Computed values

crystal & symmetry & theory & remark & result & measured \\
\hline
KBaPS$_4$ & Pnma & r²SCAN+rVV10 & - & cell volume per atom 27.4 Å^3/atom & volume 28.05 Å³/atom (diffraction) \\
CaSc$_5$Al$_3$ & P6$_3$/mcm & r²SCAN & - & spontaneous magnetization 0.090 T; electron spin polarisation at ε$_F$ 57 % & - \\
FrH$_4$I$_3$ & C2/m & r²SCAN+rVV10 & - & E$_{form}$ -0.43 eV/atom & - \\
K$_2$UAs$_2$O$_9$ & Pmmn & r²SCAN shifted to the HSE06 gap & - & refractive index along the a axis at 589 nm 1.69; index of refraction along b at a wavelength of 589 nm 1.66; refractive index n$_c$ at 589 nm 1.73 & - \\
PbFCl-type NdSeF & - & r²SCAN & - & n(Nd 5d) per atom summed over filled states 1.5; VBM-referenced center of mass of the occupied Nd 5d partial DOS -3.42 eV; n(Se 4p) per atom summed over filled states 4.7; VBM-referenced center of mass of the occupied Se 4p partial DOS -1.78 eV; n(F 2p) per atom summed over filled states 5.6; VBM-referenced center of mass of the occupied F 2p partial DOS -6.03 eV & - \\
ScNi$_3$Al$_2$ & P6/mmm & r²SCAN & metallic, and in good metals electrons carry most of the heat & B/G 1.57; longitudinal wave speed c$_L$ 6.97 km/s; shear wave velocity 4.09 km/s; average elastic wave velocity v$_m$ 4.53 km/s; Debye temperature T$_D$ 563 K; minimum lattice contribution to the thermal conductivity 1.5 W/m-K & - \\
Rb$_3$AcV$_2$O$_8$ & P$\bar{3}$m1 & HSE06 & - & theoretical bandgap 5.20 eV & - \\
Pd$_5$CuZn$_6$ & Cmmm & r²SCAN & - & reflectivity for light of wavelength 450 nm 46 %; reflectivity for light of wavelength 550 nm 57 %; reflectivity for light of wavelength 633 nm 68 %; reflectivity for light of wavelength 650 nm 69 % & - \\
LiPbClF2 & Cmcm & r²SCAN shifted to the HSE06 gap & - & optical absorption edge at 1 μm⁻¹ (direct transitions only) 5.74 eV; theoretical excess of the optical onset over the energy gap 0.32 eV; optical absorption edge at 10 μm⁻¹ (direct transitions only) 5.85 eV; direct optical absorption coefficient α at λ = 589 nm 0.00 per μm; ideal solar cell efficiency for a 0.5 μm thick absorber with direct absorption only 0.0 % & - \\
Y6Sn2BiSe3 & C2/m & r²SCAN+rVV10 & - & D(E$_F$) 0.22 per eV per atom & - \\
ordered Rb$_{0.5}$K$_{1.5}$O & P$\bar{4}$m2 & r²SCAN & - & effective mass of electrons 0.41 m0 & - \\
C$_{11}$H$_{12}$OS$_2$ & P$\bar{1}$ & r²SCAN+rVV10 & - & stiffness matrix element C$_{24}$ -0.4 GPa; stiffness matrix element C$_{25}$ -1.7 GPa; stiffness matrix element C$_{26}$ 3.0 GPa; stiffness matrix element C$_{34}$ -1.4 GPa; stiffness matrix element C$_{35}$ -3.0 GPa; stiffness matrix element C$_{36}$ 1.5 GPa & - \\
Mg$_2$SnTa$_2$O$_8$ & C2/c & r²SCAN & - & energy spacing of the two uppermost valence bands 0.18 eV & - \\
AgCuSbO$_4$ & Imma & r²SCAN & - & effective density of states for holes at T = 300 K 8.4e+20 cm⁻³; ΔE to next VB (same spin) 0.00 eV; ΔE to VB top of opposite spin 0.00 eV & - \\
La$_4$GeAs$_2$Se & P2/m & r²SCAN+rVV10 & - & cell volume per atom 29.4 Å^3/atom & - \\
K$_2$Na$_3$InCl$_6$ & C2/m & r²SCAN+rVV10 & - & energy spacing of the two uppermost valence bands 1.77 eV & - \\